| crystal | symmetry | system | theory | remark | average volume per atom [Å³/atom] | measured |
|---|---|---|---|---|---|---|
| wurtzite GaAs | P63mc | +1.5% (11-20) biaxial strain | LDA | - | 23.0 | unstrained GaAs (F-43m): volume = 22.59 Å³/atom (diffraction) |
| Fe7Cu | Fm-3m | - | r2SCAN | - | 12.0 | - |
| YOI | R-3m | - | SevenNet-l3i5+D3(BJ) (machine-learned potential) | - | 23.1 | - |
| BaSrCd2 | R3m | - | r2SCAN+SOC | - | 42.5 | - |
| Fe3CoPt2Ni2 | Pmmm | -0.75% uniaxial strain along [100] | PBEsol | - | 12.0 | - |
| Na2Hg2CaBi2 | R-3m | - | HSE06 | - | 30.3 | - |
| Cd8SeTe7 | Pmm2 | - | SCAN+rVV10 | - | 33.7 | - |
| Hf3Si5C8 | P3m1 | - | r2SCAN | - | 12.4 | - |
| double perovskite LiLa2RuO6 | - | -2.4% (001) biaxial strain | SevenNet-l3i5 (machine-learned potential) | - | 12.4 | unstrained LiLa2RuO6 (P21/c): volume = 12.20 Å³/atom (diffraction) |
| B4NP2As | Pmm2 | - | PBEsol | - | 10.5 | - |
| C24H18N6 | P-1 | +2.4% (010) biaxial strain | HSE06+D3 | - | 10.2 | unstrained C24H18N6 (P-1): volume = 10.20 Å³/atom (298 K, diffraction) |
| Sc3UCo6Ge2 | P3m1 | +2% (0001) biaxial strain | r2SCAN | - | 14.3 | - |
| TaZrInAl | P4mm | - | r2SCAN | - | 19.1 | - |
| PbSn5Se6 | C2/m | - | PBEsol | - | 26.6 | - |
| TiTaO4 | P2/c | - | SevenNet-0 (machine-learned potential) | - | 11.4 | - |
| Sc8C2N2Se3S | C2/m | -4.5% (001) biaxial strain | PBEsol | - | 14.2 | - |
| CsCl-type PdAl | - | - | rev-vdW-DF2 | - | 14.3 | - |
| Te | P3121 | [0001] axis strained uniaxially by +2.4% | HSE06 | - | 35.9 | unstrained Te (P3121): volume = 33.99 Å³/atom (diffraction) |
| Ba3Nb2TiO9 | P-3m1 | pressurized to 5 GPa | PET-OMAD-S (machine-learned potential) | - | 12.9 | - |
| ZrTeS2 | Pm | +1% (001) biaxial strain | rev-vdW-DF2 | - | 23.9 | - |
| ZnSiO3 ilmenite | - | [0001] axis strained uniaxially by +3.6% | HSE06 | - | 9.3 | unstrained ZnSiO3 (C2/c): volume = 11.05 Å³/atom (diffraction) |
| AgAuSiSSe2 | P21 | - | PET-MAD-S 1.6+D3(BJ) (machine-learned potential) | doubtful: it relaxed to a cell whose proportions differ from the given one's by over 8% | 24.0 | - |
| wurtzite-stannite Cu2HgGeS4 | Pmn21 | +1.5% biaxial strain in the (010) plane | PBEsol | - | 19.9 | unstrained Cu2HgGeS4 (I-42m): volume = 19.84 Å³/atom (diffraction) |
| Cu2ZnSiS4 | Pmn21 | +1.5% uniaxial strain along [010] | PBEsol | - | 17.8 | unstrained Cu2ZnSiS4 (Pmn21): volume = 18.26 Å³/atom (296 K, diffraction) |